Calculated properties

crystal & space group & system & theory & average volume per atom [A^3/atom] & lab value \\
\hline
Cu5Co9 & P3m1 & -2.4% biaxial strain in the (0001) plane & MEAM (force field) & 11.1 & - \\
PdCoSi2 & P21 & -1.5% biaxial strain in the (001) plane & PET-OMat-S (machine-learned potential) & 12.5 & - \\
RuH3 & R-3c & at 8 GPa & PBE & 5.9 & - \\
Hf3ZrN4 & Cmmm & +1.5% biaxial strain in the (001) plane & MACE-MPA-0 (machine-learned potential) & 12.0 & - \\
NiFeMn4B4 & C2/m & - & SevenNet-l3i5 (machine-learned potential) & 9.0 & - \\
Al2SeS & P-6m2 & -1.5% biaxial strain in the (0001) plane & PBE+D3(BJ) & 22.4 & - \\
BaPbTi2O6 & Pmm2 & - & MACE-MPA-0 (machine-learned potential) & 14.0 & - \\
lime (CaO) & - & +1% biaxial strain in the (001) plane & PET-MAD-S 1.6 (machine-learned potential) & 14.0 & unstrained CaO (Fm-3m): volume 13.92 Å³/atom (300 K, diffraction) \\
β-Si3N4 & P63/m & at 16 GPa & PET-MAD-S 1.6 (machine-learned potential) & 9.8 & Si3N4 (P63/m) at ambient pressure: volume 10.39 Å³/atom (200 K, diffraction) \\
BiAgO2 & P63/mmc & - & MACE-MPA-0 (machine-learned potential) & 18.9 & - \\
AgInNb2O7 & I-4m2 & at 2.5 GPa & LDA & 13.2 & - \\
Ta2NbMoP4 & P3m1 & +4.5% biaxial strain in the (0001) plane & WC & 16.1 & - \\
Pb8SSe7 & Pmmm & - & LDA & 27.8 & - \\
2H-WSe2 & - & - & GFN1-xTB (tight binding) & 18.9 & volume 20.26 Å³/atom (diffraction) \\
Co4Mn3Ge6 & Cmm2 & - & PBE & 13.4 & - \\
TaS2 & R-3m & - & LDA & 18.5 & TaS2 (Fmm2): volume 35.06 Å³/atom (diffraction) \\